Simulation summary

When hexagonal Sn (space group P6$_3$/mmc) is calculated with PET-OMat-S (machine-learned potential), the V/N is 36.8 Å^3/atom. Measurements on Sn (I41/amd) find a volume of 27.05 Å³/atom (diffraction).